DFT results

With PBE+D3(BJ), we obtain for SnTiN2Cl2 (#25) (remark: without LO-TO splitting) a top optical phonon of 785 cm⁻¹.

With rev-vdW-DF2, we obtain for ordered Ga0.75Al0.25As (#121) (+1.5% biaxial strain in the (100) plane) (remark: without LO-TO splitting) a top optical phonon of 342 cm⁻¹.

With PBE, we obtain for ZrCo3B2 (#191) (remark: without LO-TO splitting) a top optical phonon of 661 cm⁻¹.

With PBEsol, we obtain for K4TiSe4 (#215) (remark: without LO-TO splitting) a top optical phonon of 335 cm⁻¹.

Calculations on ordered Ga0.5Al0.5N (#187) with r2SCAN (remark: without LO-TO splitting) yield a top optical phonon of 685 cm⁻¹.

With PET-MAD-S 1.6 (machine-learned potential), we obtain for In2NP (#156) (remark: without LO-TO splitting) a top optical phonon of 501 cm⁻¹.

Calculations on Cs3RbLi2In2F12 (#160) with PET-MAD-S 1.6 (machine-learned potential) (remark: without LO-TO splitting) yield a top optical phonon of 507 cm⁻¹.

Calculations on moissanite-6H (silicon carbide) with PET-OMAD-S (machine-learned potential) (remark: without LO-TO splitting) yield a top optical phonon of 910 cm⁻¹. When SiC (3-layer polytype, F-43m) is measured, the highest zone-centre phonon is 795 cm⁻¹ (Raman).

Calculations on MgSc2O4 (I4/mmm) with SevenNet-l3i5 (machine-learned potential) (remark: without LO-TO splitting) yield a top optical phonon of 871 cm⁻¹.

Calculations on beta-hafnium nitride bromide (#166) with PBE+D3(BJ) (remark: without LO-TO splitting) yield a top optical phonon of 603 cm⁻¹.

With PBE+D3(BJ), we obtain for antimony trisulfide (#166) (-0.75% biaxial strain in the (0001) plane) (remark: without LO-TO splitting) a top optical phonon of 294 cm⁻¹.

With MACE-MPA-0 (machine-learned potential), we obtain for lanthanum hexaboride (#221) (at 6 GPa) (remark: without LO-TO splitting) a top optical phonon of 1295 cm⁻¹. In the lab, LaB6 (Pm-3m) at ambient pressure shows a highest zone-centre phonon of 1242 cm⁻¹ (A1g mode, Raman).

Calculations on spinel cadmium indate (#227) with PBE (remark: without LO-TO splitting) yield a top optical phonon of 559 cm⁻¹.

Calculations on Ga2AlAs3 (#44) with PBEsol (remark: without LO-TO splitting) yield a top optical phonon of 356 cm⁻¹.

With SevenNet-0 (machine-learned potential), we obtain for Sc3InYN5 (#160) (remark: without LO-TO splitting) a top optical phonon of 604 cm⁻¹.

Calculations on ZnHgSeTe (R3m) with Stillinger-Weber (force field) (remark: without LO-TO splitting) yield a top optical phonon of 306 cm⁻¹.